First-principles data

Ba4Ge3S9Cl2 in P63, hexagonal was studied in AM05, where its V/N equals 28.4 Å3/atom. As measured, it has a volume of 27.96 Å³/atom (293 K, diffraction).
Within HSEsol, europium iron garnet (Eu3Fe5O12) is found to have a V/N of 11.8 Å3/atom. Experiment gives it a volume of 12.20 Å³/atom (diffraction).